Computed values

SrHfO3 (Cmcm), +3% biaxial strain in the (001) plane
functional: revTPSS
computed smallest direct gap: 3.204 eV
experiment: SrHfO3 (Pnma): band gap = 6.1 eV (film, spectroscopic ellipsometry)